Computed values

## Ti2SnO6 [Pbcn]
r2SCAN+rVV10 results
volume: 10.7 Å³ per atom

## CaMgO2 [Pmn21]
r²SCAN results
volume: 12.7 Å³ per atom

## Gd2UO6 [Immm]
r²SCAN results
volume: 12.9 Å³ per atom

## Ta24Os5Au3 [Im-3]
r²SCAN results
volume: 17.2 Å³ per atom

## CrP2N5 [Imm2]
r2SCAN+rVV10 results
volume: 10.3 Å³ per atom

## BaLaMnF7 [Pc]
r2SCAN+U results
volume: 14.6 Å³ per atom

## Y2ZrGeSe6 [C2/m]
r2SCAN+rVV10 results
volume: 26.7 Å³ per atom

## MnHf(BO3)2 [R-3]
r2SCAN+U results
volume: 10.3 Å³ per atom

## Cu2TiO3(SeO3) [P-1]
r2SCAN+rVV10 results
volume: 12.0 Å³ per atom

## MoAgSbS [P63mc]
r2SCAN+rVV10 results
volume: 20.5 Å³ per atom

## Al2GeSb2 [P4/nmm]
r2SCAN+rVV10 results
volume: 25.1 Å³ per atom

## TiSbCO5 [C2/m]
r2SCAN+U+rVV10 results
volume: 14.0 Å³ per atom

## Cd2TiF6 [R-3]
r2SCAN+U results
volume: 19.3 Å³ per atom

## SnSe7 [P1]
r2SCAN+rVV10 results
volume: 29.0 Å³ per atom

## Lu2Zn2O5 [C2/m]
r²SCAN results
volume: 13.1 Å³ per atom

## Mg2Co [Fm-3m]
r²SCAN results
volume: 21.1 Å³ per atom

## Sr2Bi2O7 [Imma]
r²SCAN results
volume: 15.2 Å³ per atom

## CrCl2 [I41/a]
r2SCAN+rVV10 results
volume: 22.6 Å³ per atom
experiment: CrCl2 (Pnnm): volume 22.88 Å³/atom (diffraction)

## NaAlTe2 [C2/c]
r²SCAN results
volume: 31.3 Å³ per atom

## RhSiSb [R-3m]
r2SCAN+rVV10 results
volume: 18.5 Å³ per atom

## LaAu3C3 [P3m1]
r²SCAN results
volume: 17.9 Å³ per atom

## cuprite Cu2O
r2SCAN+U results
volume: 12.8 Å³ per atom
experiment: volume 12.96 Å³/atom (diffraction)

## Ti2RuSi [F-43m]
r²SCAN results
volume: 14.3 Å³ per atom

## SrHf2CoP4 [P21/m]
r²SCAN results
volume: 19.8 Å³ per atom

## Bi2VTe5 [P-1]
r2SCAN+rVV10 results
volume: 32.1 Å³ per atom

## PtGeTe [Pca21]
r2SCAN+rVV10 results
volume: 20.6 Å³ per atom

## Sn3SiO5 [C2]
r2SCAN+rVV10 results
volume: 15.7 Å³ per atom

## PdCu [Cmcm]
r²SCAN results
volume: 13.3 Å³ per atom
experiment: PdCu (Pm-3m): volume 13.34 Å³/atom (diffraction)

## CaPbO3 [R3c]
r2SCAN+rVV10 results
volume: 14.0 Å³ per atom

## SrCuIn5 [I4mm]
r²SCAN results
volume: 25.5 Å³ per atom

## Mg2Cr2S5 [P2/m]
r2SCAN+rVV10 results
volume: 18.3 Å³ per atom

## Ba2MgC6O6N6 [R-3]
r²SCAN results
volume: 11.4 Å³ per atom
experiment: volume 11.37 Å³/atom (153 K, diffraction)